GeNbSiZr (Pmmm, No. 47) by PBEsol -> mean atomic volume 17.0 A^3/atom
sodium barium phosphide (NaBaP) (F-43m, No. 216) by PET-OMAD-S (machine-learned potential) -> mean atomic volume 31.9 A^3/atom [measured: NaBaP (P-62m): volume 28.37 Å³/atom (diffraction)]
intermetallic PtRhNiAl3 (P4mm, No. 99) by PBEsol -> incompressibility 195 GPa
C22H12N2O2S (P-1, No. 2), at 4 GPa by HSE06+D3(BJ) -> calculated band-gap energy 1.12 eV
LiSb3O8 (P21/c) by PBEsol -> static ε_r 12.8
copper oxide (Cu2O) (Imma, No. 74), -0.5% biaxial strain in the (010) plane by r2SCAN -> density of states within about 0.2 eV of the Fermi energy 0.072 states/eV per atom, E(ε) − E(0) 0.276 meV atom⁻¹, mean biaxial stress (tension positive) -0.436 GPa
C4H5IN2O (P-1, No. 2), at 2 GPa by r2SCAN+D3(BJ) -> calculated band-gap energy 3.61 eV
Ge2IrPtSi2 (R-3m, No. 166), +1.2% biaxial strain in the (0001) plane by r2SCAN -> lattice parameter along the a axis 4.164 Å, lattice parameter c 20.07 Å, theoretical density 9.733 g/cm^3, nearest-neighbor distance averaged over all atoms 2.518 Å, shortest Ge nearest-neighbour distance 2.535 Å, largest Ge–ligand distance in the first coordination shell 2.540 Å
CaCrO6SnSr (F-43m, No. 216) by MACE-MPA-0 (machine-learned potential) -> softest optical mode frequency at q = 0 (negative if unstable) -199.9 cm-1
tetragonal BiOBr (P4/nmm), -1.5% biaxial strain in the (001) plane by r2SCAN+D3(BJ) -> hole effective mass (harmonic mean over directions) 0.965 m0, 50th-percentile optical transition energy 6.026 eV, E(ε) − E(0) 4.635 meV atom⁻¹, mean biaxial stress (tension positive) -2.336 GPa
manganese arsenide (Mn3As) (P6322, No. 182) by PBEsol (remark: not the ground state) -> mean atomic volume 14.1 A^3/atom
intermetallic Ru5Ni (Cmmm, No. 65) by SevenNet-0 (machine-learned potential) -> softest optical mode frequency at q = 0 (negative if unstable) -64.77 cm-1
molybdenum germanide (Mo5Ge3) (I4/mcm, No. 140), +0.75% uniaxial strain along [001] by PBEsol -> mean atomic volume 14.8 A^3/atom
yttrium cobalt arsenide (YCo2As2) (I4/mmm, No. 139) by PBEsol+SOC -> calculated band-gap energy 0.00 eV
strontium bismuth oxide (Sr7Bi3O2) (I4/mmm, No. 139) by r2SCAN -> incompressibility 36 GPa
Al3AsSb2 (Cmcm, No. 63), +2.4% uniaxial strain along [001], other dimensions held by PBEsol -> density of states within about 0.4 eV of the Fermi energy 0.383 states/eV per atom, E(ε) − E(0) 4.532 meV atom⁻¹, tension-positive uniaxial stress 2.690 GPa
CSi (I-4, No. 82) by HSE06 -> calculated min. direct gap 2.133 eV, hole effective mass (harmonic mean over directions) 0.483 m0 [measured: CSi (6H, P63mc): hole mass 1 m_e; CSi (cubic, F-43m): smallest direct gap 6.0 eV (300 K)]
intermetallic HfCrAl6 (P4/mmm, No. 123) by r2SCAN (remark: doubtful) -> mean atomic volume 15.8 A^3/atom
Co2S3Se3V2 (Pm, No. 6) by r2SCAN -> calculated band-gap energy 0.00 eV
WSe2 (P-6m2), at 0.5 GPa by r2SCAN+rVV10 -> mean atomic volume 21.1 A^3/atom [measured: WSe2 (P63/mmc) at ambient pressure: volume 20.26 Å³/atom (diffraction)]
intermetallic Fe4Pt3Pd2 (C2/m, No. 12) by EAM (force field) -> mean atomic volume 13.1 A^3/atom
AsBiN2Sr6 (Fm-3m, No. 225) by HSE06 -> calculated min. direct gap 1.094 eV
magnesium copper chloride (MgCuCl3) (R-3, No. 148) by HSE06 -> calculated band-gap energy 4.48 eV
intermetallic MgGa6Al (P4/mmm, No. 123) by LDA (VWN)+SOC -> density of states within about 0.2 eV of the Fermi energy 0.374 states/eV per atom